Simulation summary

Within PBEsol+D3(BJ), Bi2Te3 in R-3m, no. 166 is found to have an average volume per atom of 31.7 Å³ per atom. Measurements on Bi2Te3 (R-3m) find a volume of 33.87 Å³/atom (diffraction).

ordered Mg0.5Zn0.5F2 in Cmmm, no. 65 was studied in LDA, where its average volume per atom equals 10.8 Å³ per atom.

Cr2MnO4 in F-43m, no. 216 was studied in PBEsol, where its average volume per atom equals 10.4 Å³ per atom. When Cr2MnO4 (Fd-3m) is measured, the volume is 10.72 Å³/atom (diffraction).

Within PET-OMat-S (machine-learned potential), NiCuSe2 in P3m1, no. 156 is found to have an average volume per atom of 18.8 Å³ per atom.

Within LDA, cubic BaZrO3 in Pm-3m is found to have an average volume per atom of 14.3 Å³ per atom. Experimentally, BaZrO3 (Pm-3m) has a volume of 14.73 Å³/atom (diffraction).

ordered KI0.5Br0.5 in P4/mmm, no. 123 was studied in PBE+D3, where its average volume per atom equals 37.1 Å³ per atom.

TiZr2GeO8 in Cm, no. 8 was studied in SevenNet-0 (machine-learned potential), where its average volume per atom equals 13.7 Å³ per atom.

FeCrN2 in P-4m2, no. 115 was studied in PET-OMat-S (machine-learned potential), where its average volume per atom equals 9.9 Å³ per atom.

face-centered cubic Co was studied in r2SCAN, where its average volume per atom equals 10.8 Å³ per atom. In experiments on Co (Fm-3m), the volume is 11.13 Å³/atom (291 K, diffraction).

Cu4AgAs3S4 in Pm, no. 6 (ε_biax = +1.5% in the (001) plane) was studied in PET-MAD-S 1.6 (machine-learned potential), where its average volume per atom equals 19.7 Å³ per atom.

Within PET-OMat-S (machine-learned potential), Zn3SnO4 in P3m1, no. 156 (under 8 GPa pressure) is found to have an average volume per atom of 12.9 Å³ per atom.

ordered ReS0.5Se1.5 in Cm, no. 8 was studied in rev-vdW-DF2, where its average volume per atom equals 20.4 Å³ per atom.

Within PBE, WTaN2 in Pmm2, no. 25 (ε_biax = +3% in the (100) plane) is found to have an average volume per atom of 11.1 Å³ per atom.

Within PBEsol, PbLi3 in Fm-3m, no. 225 is found to have an average volume per atom of 18.1 Å³ per atom. Experimentally, it has a volume of 18.69 Å³/atom (diffraction).

Within MACE-MPA-0 (machine-learned potential), Ni2Pt in Immm, no. 71 is found to have an average volume per atom of 12.7 Å³ per atom.

SbNbF8 in C2/m, no. 12 was studied in PBE+D3(BJ), where its average volume per atom equals 15.0 Å³ per atom.

Within PBE, Li2MnCoP2 in P-4m2 (+1% biaxial strain in the (001) plane) is found to have an average volume per atom of 13.6 Å³ per atom.

HfAl2PbO6 in P4/mmm, no. 123 (under 6 GPa pressure) was studied in RPBE, where its average volume per atom equals 10.3 Å³ per atom.

Within vdW-DF2, 1T-HfSe2 (ε_biax = +0.5% in the (0001) plane) is found to have an average volume per atom of 28.2 Å³ per atom.

Within r2SCAN+D3(BJ), ordered Sn0.5Si0.5S2 in P3m1, no. 156 is found to have an average volume per atom of 20.5 Å³ per atom.

In2GaAlSb4 in P3m1 was studied in PBE, where its average volume per atom equals 33.2 Å³ per atom.

IrNiAs in P4/nmm was studied in LAK, where its average volume per atom equals 13.7 Å³ per atom.

ordered In0.8Ga0.2P0.2Sb0.8 in Cm, no. 8 (ε_biax = +1% in the (010) plane) was studied in r2SCAN, where its average volume per atom equals 32.3 Å³ per atom.

Within PBE, NiFeMn in I4mm, no. 107 (+1.5% [001] uniaxial strain) (remark: not the ground state) is found to have an average volume per atom of 11.2 Å³ per atom.

TiVGe2 in Pmmm (at 3 GPa) was studied in PBE, where its average volume per atom equals 15.0 Å³ per atom.

Within r2SCAN, PbTi2SiO8 in P3m1 (at 1 GPa) is found to have an average volume per atom of 23.9 Å³ per atom.

Pb6C5 in C2/m, no. 12 was studied in MACE-MPA-0 (machine-learned potential), where its average volume per atom equals 18.6 Å³ per atom.

Within rev-vdW-DF2, CuSe2O5 in C2/c (remark: not the ground state) is found to have an average volume per atom of 13.8 Å³ per atom. Experiment gives it a volume of 13.97 Å³/atom (292 K, diffraction).

Within PBE, CaBaNI in Pmm2, no. 25 is found to have an average volume per atom of 34.5 Å³ per atom.

Within optB88-vdW, Rb4IrAuC4 in P-3m1 is found to have an average volume per atom of 26.1 Å³ per atom.

ordered Cs0.5Rb0.5BiF4 in P2/m, no. 10 was studied in WC, where its average volume per atom equals 18.5 Å³ per atom.

PtSnS2Se2 in P2/m, no. 10 was studied in rev-vdW-DF2, where its average volume per atom equals 22.6 Å³ per atom.